First-principles data

Compound	Space group	System	Method	Remark	Result	observed
tetragonal LiAgGa2S4	I-42m	(001) biaxial strain, ε = +2.4%	HISS	-	calculated energy band gap 3.0 eV	-
CrB-type VB	Cmcm	-	r²SCAN	-	density of states N(E) averaged over approximately E_F ± 0.2 eV 0.290 states/eV per atom; average Fermi velocity 4.148 10⁵ m/s	-
cubic Ca2AlTaO6	Fm-3m	-	AM05	-	calculated energy band gap 3.6 eV	-
trigonal Li2HfF6	P-31m	-	r²SCAN	-	V/N 11 Å³/atom	volume 11.06 Å³/atom (293 K, diffraction)
orthorhombic InGa6P7	Imm2	-	GGA-PBEsol	doubtful	electron band mass 0.32 m_e	-
Ti2ZnSi	P4/mmm	-	SevenNet-0 (machine-learned potential)	-	C44 68.71 GPa; ν_H 0.310; polycrystalline longitudinal elastic wave velocity v_l 6.119 km s⁻¹; polycrystalline transverse sound velocity 3.208 km s⁻¹; Debye characteristic temperature from elastic data 436.4 K	-
monoclinic AgInZrSe3	P2_1/m	-	GGA-PBEsol	-	V/N 24 Å³/atom	-
rhombohedral ordered Ga1.5Al0.5NAs	R3m	cell parameters taken from Ga3AlN2P2	GGA-PBEsol	-	calculated energy band gap 0.0 eV	-
rhombohedral BaLaTe2	R-3m	-	GGA-PBEsol	-	V/N 36 Å³/atom	-
rhombohedral Ga7P5As2	R3m	-	LDA	-	V/N 20 Å³/atom	-
tetragonal Ag2ZnGeTe4	I-4	-	GGA-PBEsol	-	V/N 30 Å³/atom	-
Ta2NbSi	Ama2	-	r2SCAN+D3(BJ)-ATM+SOC	-	formation enthalpy -0.4 eV atom⁻¹	-